DFT results

formula	space group	case	method	remark	result	expt.
MgHfPd2	Fm-3m	Mn_Hf center, sublattice concentration 1/8	HISS	-	average DOS within approximately ±0.4 eV of the Fermi level 0.454 states/eV per atom; spin polarization ratio near the Fermi energy -1.79 %; net spin magnetic moment per cell 4.953 μB; highest spin moment of any atom 4.662 μB	-
ordered Ga0.375Al0.625P	Amm2	neutral P_i center, supercell size: 32 atoms	DFT (r2SCAN)	-	maximum host-atom displacement 1.104 Å	-
HfZr2TiN4	C2/m	neutral N vacancy (next to 1 Hf, 2 Ti and 3 Zr), 32-atom cell	hybrid DFT (HSE06)	-	average DOS within approximately ±0.4 eV of the Fermi level 0.314 states/eV per atom	-
Rb2MnHgCl6	Fm-3m	-	DFT (PBEsol)	not the ground state	shear modulus (VRH average) 10.12 GPa; polycrystalline Young's modulus (Hill) 27.77 GPa; C11 47.49 GPa; C12 30.34 GPa; C44 11.31 GPa; highest spin moment of any atom 4.303 μB	-
BaBe2N2	I4/mcm	neutral Be interstitial, 30-atom cell, from the pure elements	DFT (PBEsol)	-	defect formation enthalpy ΔHf 2.51 eV	-
Pt3AuZn2	P4/mmm	neutral O_i center, vs. pure elements, 24 atoms/cell	SevenNet-0 (machine-learned potential)	-	defect formation enthalpy ΔHf 0.39 eV	-
W3ReSSe7	Pm	-	HLE17	-	average DOS within approximately ±0.4 eV of the Fermi level 0.221 states/eV per atom; spin polarization ratio near the Fermi energy 12.60 %; highest spin moment of any atom 0.480 μB	-
BaPt4B4	I4/m	-	rev-vdW-DF2	-	average DOS within approximately ±0.2 eV of the Fermi level 0.207 states/eV per atom	-
FeCo7	P-6m2	-	EAM (force field)	-	shear modulus (VRH average) 59.88 GPa; polycrystalline Young's modulus (Hill) 161.7 GPa; C11 249.1 GPa; C12 160.5 GPa; C13 113.7 GPa; C33 347.8 GPa	-
CoCuAl2	Fm-3m	(110) surface, 4.1 Å film	DFT (PBEsol)	-	vacuum work function 4.71 eV	-
Ti2PdZn	I4/mmm	-	DFT (r2SCAN)	-	average DOS within approximately ±0.4 eV of the Fermi level 1.085 states/eV per atom	-
SnGe4Si9	R3m	neutral Ge vacancy (next to 1 Si and 3 Sn), 42-atom cell, from the pure elements	DFT (r2SCAN)	-	defect formation enthalpy ΔHf 0.75 eV	-
Pt3Bi2Se2	I213	Pd_Pt center, sublattice concentration 1/12	PET-OMat-S (machine-learned potential)	-	substitutional energy -0.13 eV	-
ScPt5Ge	P4/mmm	-	DFT (r2SCAN)	-	lattice parameter along the a axis 3.978 Å; lattice constant c 7.127 Å; density 16.10 g cm⁻³; avg. NN distance rNN 2.606 Å; average bond length from Ge to its 8 closest atoms 2.523 Å	-
(110)-oriented PtCuAl surface	F-43m	slab thickness = 8.2 Å	r2SCAN+SOC	-	specific surface energy 1.35 J m-2	-
ordered Sc0.4In0.6N	R3m	-	DFT (PBEsol)	-	average volume per atom 14.9 Å3/atom	-
Hf6PtIn2	P-62m	neutral In interstitial, 27-atom cell	DFT (PBEsol)	-	average DOS within approximately ±0.4 eV of the Fermi level 0.833 states/eV per atom	-
In5P3As2	R-3m	(11-20) surface, 5.8 Å film	hybrid DFT (HSE06)	-	calculated energy band gap 0.00 eV	In5P3As2 (alloy, F-43m): band gap 0.93 eV (film, 4 K, photoluminescence)
(001)-oriented Ta2NiSi2 surface	C2/m	slab thickness = 8.0 Å	DFT (PBEsol)	-	calculated energy band gap 0.00 eV	-
CsCu2Cl2I	P21/m	-	GAM	doubtful: it includes the strain energy of another functional's geometry	formation enthalpy -0.90 eV atom⁻¹	-
IrRh4Al5	P4/mmm	neutral V_Rh center (site 1 of 2), supercell size: 40 atoms	r2SCAN+SOC	-	average DOS within approximately ±0.4 eV of the Fermi level 0.258 states/eV per atom	-
Sc5S7	C2/m	O substituting for S (site 4 of 4), 1 in 21	DFT-LDA	doubtful: it includes the strain energy of another functional's geometry	substitutional energy -1.70 eV	-
Ba2HfS4	P21/m	neutral Hf_Ba center (6-fold site), supercell size: 28 atoms	DFT (r2SCAN)	-	calculated widest gap in the density of states around EF 2.231 eV; calculated HOMO-LUMO gap 0.250 eV	-
(100)-oriented PdAu4In surface	C2/m	slab thickness = 13.0 Å	hybrid DFT (HSE06)	-	average DOS within approximately ±0.2 eV of the Fermi level 0.276 states/eV per atom	-